## rhombohedral NaNGeO (R3m, rhombohedral)
MACE-MPA-0 (machine-learned potential) results
remark: without LO-TO splitting
highest optical phonon frequency at Γ: 879 cm^-1

## monoclinic GaAl2P2Sb (Cm, monoclinic)
PET-OMat-S (machine-learned potential) results
shear modulus (VRH average): 39.49 GPa
Hill-averaged Young's modulus: 98.80 GPa
ν_VRH: 0.251
Vickers hardness (empirical model): 5.964 GPa
speed of sound (longitudinal, polycrystalline): 5.738 km/s
polycrystalline transverse sound velocity: 3.309 km/s

## Hf2TiC3 (P-3m1)
DFT (PBEsol) results
resistivity–mean free path product in the basal plane: 26.41 10⁻¹⁶ Ω m²
c-axis resistivity–mean free path product: 22.95 10⁻¹⁶ Ω m²
ν_VRH: 0.204
speed of sound (longitudinal, polycrystalline): 6.843 km/s
polycrystalline transverse sound velocity: 4.172 km/s
Debye characteristic temperature from elastic data: 608.4 K

## LaMo2B2 (I4/mmm)
PET-OMat-S (machine-learned potential) results
incompressibility: 98 GPa

## tetragonal Na4MgZn3As4 (sodium magnesium zinc arsenide) (I-42m, tetragonal)
DFT (PBEsol) results
speed of sound (longitudinal, polycrystalline): 4.207 km/s
polycrystalline transverse sound velocity: 2.409 km/s
Debye characteristic temperature from elastic data: 290.8 K

## cubic SrCl2
DFT (PBEsol) results
incompressibility: 39 GPa
measured: bulk modulus 36.81 GPa (fluorite, 298 K, adiabatic, from single-crystal constants, Brillouin scattering elastic constants)

## half-Heusler LiZnAs (F-43m), -2% biaxial strain in the (001) plane
PET-OMat-S+D3(BJ) (machine-learned potential) results
Tr(κ_L)/3 at 300 K: 9.878 W m-1 K-1
lattice thermal conductivity perpendicular to the c axis at 300 K: 9.668 W m-1 K-1
κ_ph ∥ c at 300 K: 10.30 W m-1 K-1
average lattice thermal conductivity of the isotopically pure crystal at 300 K: 10.14 W m-1 K-1

## cubic Li-La compound Li3La (Pm-3m, cubic)
DFT (PBE) results
ΔH_f: 0.27 eV per atom

## alpha-CuGaO2, at a pressure of 15 GPa
DFT (LDA) results
mean atomic volume: 10.0 Å³/atom
measured: CuGaO2 (R-3m) at ambient pressure: volume 11.32 Å³/atom (diffraction)

## FeSi-type PdGa
DFT (PBEsol) results
remark: without LO-TO splitting
highest optical phonon frequency at Γ: 238 cm^-1

## tetragonal MoP (molybdenum phosphide) (I41md, tetragonal), at the lattice parameters of TaP
DFT (PBE) results
softest optical mode frequency at q = 0 (negative if unstable): 128.9 cm^-1

## tetragonal CdZnSe2 (cadmium zinc selenide) (P-4m2, tetragonal)
DFT (PBEsol) results
mean atomic volume: 25.2 Å³/atom